DFT results

crystal	symmetry	system	measured	functional	remark	result
Na2YLaTe4	P2/m	-	-	vdW-DF-C09	-	hole eff. mass (directional harmonic avg.) 0.401 m_e
Mg2GeS4	No. 164	-	-	GLLB-SC	-	hole eff. mass (directional harmonic avg.) 2.770 m_e
Sn2PtTe6	No. 164	-1.2% biaxial strain in the (10-10) plane	-	SOGGA	-	N(E) within ~0.2 eV of E_F 0.422 states/eV per atom
Mn2GeIn	No. 123	-	-	LDA	-	N(E) within ~0.2 eV of E_F 0.671 states/eV per atom; average Fermi velocity 2.983 10⁵ m/s; near-E_F spin polarization -20.28 %; Voigt–Reuss–Hill shear modulus 71.54 GPa; VRH Young's modulus 185.1 GPa; elastic stiffness constant C11 273.6 GPa
tetragonal thallium indium ditelluride	No. 140	-	Debye temperature 148 K (TlSe type)	LDA	-	elastic stiffness constant C44 19.08 GPa; VRH Poisson's ratio 0.266; polycrystalline longitudinal sound velocity 2.686 km s⁻¹; S-wave velocity of the polycrystalline material 1.516 km s⁻¹; θ_D^el 160.1 K
Ta2Nb2C3	C2/m	-	-	r²SCAN	-	N(E) within ~0.2 eV of E_F 0.355 states/eV per atom
gamma-magnesium orthogermanate	-	-	volume 10.01 Å³/atom (diffraction)	WC	-	cell volume per atom 10.3 Å3/atom
Ag3CuRu2	No. 38	-	-	PBEsol+DMFT	-	maximum PM-phase persistent d-shell moment 0.882 μ_B; largest instantaneous d-shell magnetic moment 1.744 μ_B; quasiparticle mass enhancement 1.817
Ba5BiPO2	No. 8	-	-	SevenNet-0+D3(BJ) (machine-learned potential)	-	formation energy from the elements -1.71 eV per atom
MgCdHg4S6	Cm	-1.6% uniaxial strain along [100]	-	HSE	-	calculated E_g^dir 1.343 eV; ΔE vs. the undeformed cell 1.058 meV/atom; uniaxial stress (tension positive) -0.802 GPa
AgCu8In3	No. 160	-	-	r²SCAN	-	cell volume per atom 14.4 Å3/atom
NiCdF6	No. 148	-	-	rMS-RPBEl	-	effective mass of electrons 3.68 m_e
Sr2PtAl	No. 160	+1.2% biaxial strain in the (0001) plane	-	r²SCAN	-	(0001) out-of-plane strain -0.980 %
TlNiScF6	No. 149	-	-	SCAN+rVV10	-	largest local spin magnetic moment μ_spin 1.760 μ_B
RhNi2Cu2Al5	No. 99	-	-	optB88-vdW	-	calculated energy gap 0.00 eV
UWN4	P4/mmm	+1% biaxial strain in the (001) plane	-	HSE12	-	calculated energy gap 0.00 eV
PdHgIn4	No. 123	-	-	PET-OMat-S (machine-learned potential)	-	formation energy from the elements -0.21 eV per atom
CsRbPb2Br6	No. 123	+1.2% shear strain between [110] and [001]	-	revTPSS	-	calculated energy gap 1.81 eV
Cs2BaTe2	No. 72	-	-	HSE	-	calculated E_g^dir 2.848 eV; hole eff. mass (directional harmonic avg.) 1.103 m_e
Na2InGaSe4	No. 38	-	-	GGA-PBEsol	-	wavenumber of the lowest-lying optical phonon at the Brillouin zone centre (negative if imaginary) 23.57 1/cm
Pb3CdS4	No. 25	-	-	PET-OMat-S (machine-learned potential)	-	wavenumber of the lowest-lying optical phonon at the Brillouin zone centre (negative if imaginary) 31.79 1/cm
Mo2AuSe4	No. 227	-	-	LDA	not the ground state; doubtful	formation energy from the elements -0.08 eV per atom
TiNbNi2Zn2	P-3m1	-0.75% biaxial strain in the (0001) plane	-	HLE17	-	calculated energy gap 0.00 eV
HfTi3MoC5	R3m	-	-	HSE	-	calculated energy gap 0.00 eV
RbTlHg2Sb2	P-3m1	-	-	vdW-DF2	-	cell volume per atom 39.7 Å3/atom
HfPd	No. 129	+3% biaxial strain in the (110) plane, other dimensions held	-	r²SCAN	-	nearest-neighbor distance averaged over all atoms 2.755 Å; shortest Hf–neighbor distance in the first coordination shell 2.755 Å; maximum distance from Hf to its first-shell neighbors 3.453 Å
HgMoIr2	No. 123	-	-	LAK	-	N(E) within ~0.2 eV of E_F 0.498 states/eV per atom; average Fermi velocity 6.630 10⁵ m/s
CsNiO2	No. 63	spins alternating (110) planes	-	r²SCAN	-	largest local spin magnetic moment μ_spin 0.632 μ_B; ΔE relative to the ferromagnetic (FM) start -0.83 meV per Ni atom
AlSi4Mo5	P4/mmm	-	-	PET-OMAD-S (machine-learned potential)	-	Voigt–Reuss–Hill shear modulus 26.97 GPa; VRH Young's modulus 77.38 GPa; elastic stiffness constant C11 204.6 GPa; elastic stiffness constant C12 199.9 GPa; elastic stiffness constant C13 189.5 GPa; elastic stiffness constant C33 213.1 GPa
Mn4CdGaC2	No. 187	-	-	SCAN	-	N(E) within ~0.2 eV of E_F 0.343 states/eV per atom; near-E_F spin polarization -34.38 %; largest local spin magnetic moment μ_spin 2.813 μ_B
Hf3Rh5	No. 55	-	-	r²SCAN	-	θ_D^el 303.5 K
Ta2Mo5	No. 166	-2% biaxial strain in the (10-10) plane	-	GGA-PBEsol	-	cell volume per atom 15.6 Å3/atom